Calculated properties

compound	symmetry	lab value	functional	formation energy [eV/atom]
GaTeBr	Cmc21	-	HSE06+D3	-0.65
Mn8GeSbTe4	Cmmm	-	r2SCAN	-0.36
monoclinic V3Tl5O12	C2/c	-	r2SCAN+U	-1.68
orthorhombic Re2CuO6	Immm	-	r2SCAN	-1.47
tetragonal AgBaSeF	P4/nmm	-	r2SCAN	-2.28
Ca9Pd	Cmcm	-	r2SCAN	-0.16
hexagonal SnSc2N	P63/mmc	-	r2SCAN	-1.41
LiIn3AlAs3Se2	Imm2	-	r2SCAN+rVV10	-0.67
GeS2	I-42d	GeS2 (P21/c): formation enthalpy -125 kJ/mol (at 298 K, by fluorine bomb calorimetry)	r2SCAN	-0.40
W2OsC	R-3m	-	PBEsol	0.10
rhombohedral Sb3Te	R-3m	-	r2SCAN	0.03
tetragonal Cu2RaO4	P4/mnc	-	r2SCAN+U	-1.33
TcMn3B4	Cmc21	-	r2SCAN	-0.46
cubic K2SiC	Fd-3m	-	HSE06	0.20
Ba2NbO4	I4/mmm	-	r2SCAN	-3.03
orthorhombic CuNdO3	Pnma	-	r2SCAN+U	-2.21